MnFe [P4/mmm], (110) face, 5.1 Å slab
functional: PBEsol
remark: doubtful
electronic DOS in a window of about ±0.2 eV centered on the Fermi energy: 2.356 states/eV per atom

Y2Sc2AlIn3N8 [P2]
functional: PBE
remark: doubtful
average ε∞: 9.546

1T-TiSe2 [P-3m1], neutral Se vacancy, 27-atom cell
functional: LDA
electronic DOS in a window of about ±0.4 eV centered on the Fermi energy: 0.410 states/eV per atom

FeCo₂NiB₂ [Cm], Co_Ni⁰, supercell size: 36 atoms
functional: PBEsol
electronic DOS in a window of about ±0.4 eV centered on the Fermi energy: 1.009 states/eV per atom
DOS spin polarization near EF: -42.37 %
total spin magnetic moment of the cell: 23.25 μ_B
maximum local spin moment: 1.856 μ_B

Hg₄GaVO₈ [F222], Va_Hg⁰ (site 1 of 2), 28-atom supercell, referenced to the pure elements
functional: PBEsol
defect formation enthalpy ΔHf: 3.08 eV

Cd₄HgTe₅ [R3m]
functional: Stillinger-Weber (force field)
lowest Γ-point phonon frequency excluding acoustic modes (imaginary reported as negative): 26.90 1/cm

HfTaSi₄ [C2/m]
functional: optB88-vdW
remark: doubtful: it includes the strain energy of another functional's geometry
ΔHf: -0.31 eV per atom

Bi₅SbSeTe₈ [Cm], two-dimensional structure, number of layers: 1
functional: PET-OMat-S+D3(BJ) (machine-learned potential)
ΔHf: -0.15 eV per atom

ZrTiN2Cl2 [Pmm2], sheet, 1 layer
functional: MACE-MPA-0+D3(BJ) (machine-learned potential)
cleavage energy Ecl: 0.30 J m⁻²

HfZrO4 [I41/a], (110) surface, 5.4 Å film
functional: LDA
EA: 2.93 eV

VAlBi [P3₁12], (0001) face, 12.1 Å slab
functional: PBE
remark: doubtful
average nearest-neighbor distance ⟨dNN⟩: 2.704 angstrom
geometric slab thickness excluding atomic radii: 10.97 angstrom
shortest interatomic contact: 2.521 angstrom

PtSTe [P3m1], (112̄0) face, 3.8 Å slab
functional: PBE+rVV10L
remark: doubtful: it includes the strain energy of another functional's geometry
surface energy γ: 0.70 J m⁻²

TiCuAl4 [I4/mmm]
functional: PET-OMAD-S (machine-learned potential)
elastic stiffness coefficient c44: 51.07 GPa

hafnium monosilicide (HfSi) [P6₃/mmc]
functional: PBEsol
electronic DOS in a window of about ±0.2 eV centered on the Fermi energy: 0.341 states/eV per atom

SnGeO4 [Cmmm], (010) surface, 9.8 Å film
functional: PBEsol
computed energy gap: 0.94 eV

2H-molybdenum(IV) sulfide, Moᵢ⁰, supercell size: 24 atoms
functional: vdW-DF-cx
computed widest gap in the density of states around EF: 0.206 eV
computed highest occupied to lowest unoccupied eigenvalue gap: 0.000 eV

MoPO₅ [P4/n]
functional: r²SCAN
cell parameter a: 6.207 angstrom
cell length c: 4.235 angstrom
experiment: a = 6.177, c = 4.293 Å

Ge₃Si₃N₈ [Pm], O_N (site 6 of 8), doped with 6.25% oxygen
functional: PBEsol
cell parameter a: 7.884 angstrom
length of lattice vector b: 3.008 angstrom
cell length c: 7.943 angstrom
average bond length at the dopant site (3 nearest neighbors): 1.888 angstrom
ΔV/V (per-atom volumes): 1.289 %

Cu₂AlInW₄O₁₆ [C2]
functional: PBEsol
mean interatomic distance between indium and its 6 nearest neighbouring atoms: 2.119 angstrom
mean interatomic distance between aluminum and its 6 nearest neighbouring atoms: 1.947 angstrom

Cd₄SSe₃ [Cm]
functional: Stillinger-Weber (force field)
mean atomic volume: 26.9 Å³ per atom

Al₂TeSe, Va_Te⁰ in a sheet, supercell size: 36 atoms
functional: PBEsol
remark: doubtful
EA: 4.23 eV

In₂Ga₂SSe₃ [P3m1], Va_Se⁰ (site 2 of 3), 32-atom supercell, referenced to the pure elements
functional: PBE+D3(BJ)
remark: doubtful
defect formation enthalpy ΔHf: 2.99 eV

RbSrCO₃F [P6̄m2], (112̄0) face, 7.9 Å slab
functional: PBEsol
ionization potential (IP): 5.31 eV

SrCdF₄ [R3̄m], (112̄0) face, 5.9 Å slab
functional: LDA
ionization potential (IP): 6.55 eV

PbSiCTe, Va_Pb⁰ in a sheet, supercell size: 36 atoms
functional: HSE06
remark: doubtful: the step to a band edge, which was taken from another method's bands, may not hold here
computed widest gap in the density of states around EF: 1.196 eV
computed highest occupied to lowest unoccupied eigenvalue gap: 1.196 eV

Sn₃SiO₈ [P2]
functional: PBEsol
transverse elastic wave velocity in the polycrystal: 3.811 km s⁻¹
Debye temperature from elastic constants: 573.6 K

MgZnO2 [P4/mmm], (110) surface, 6.4 Å film
functional: revPBE
EA: 2.94 eV

Si₉Ge₃N₁₆ [P1], Va_Si⁰ (site 7 of 9), supercell size: 28 atoms
functional: PBEsol
remark: doubtful: the moment doesn't fit the electron count, so bands are partly filled on this k-mesh
total spin magnetic moment of the cell: 3.598 μ_B
maximum local spin moment: 0.547 μ_B

CoV₂Se₄ [C2/m], (010) face, 6.7 Å slab
functional: r²SCAN
remark: doubtful: it includes the strain energy of another functional's geometry
surface energy γ: 0.67 J m⁻²

ScInO3 [R-3], (0001) surface, 9.7 Å film
functional: LDA
remark: doubtful: it includes the strain energy of another functional's geometry
surface energy γ: 1.30 J m⁻²

rock-salt CaTe [Fm-3m], (110) surface, 11.1 Å film
functional: HSE06
computed energy gap: 2.09 eV
experiment: bulk CaTe (Fm-3m): optical gap 4.1 eV

SnGe₂ [P3m1], In_Ge (next to 4 Ge), 1-in-16 replacement
functional: PBEsol
electronic DOS in a window of about ±0.4 eV centered on the Fermi energy: 0.146 states/eV per atom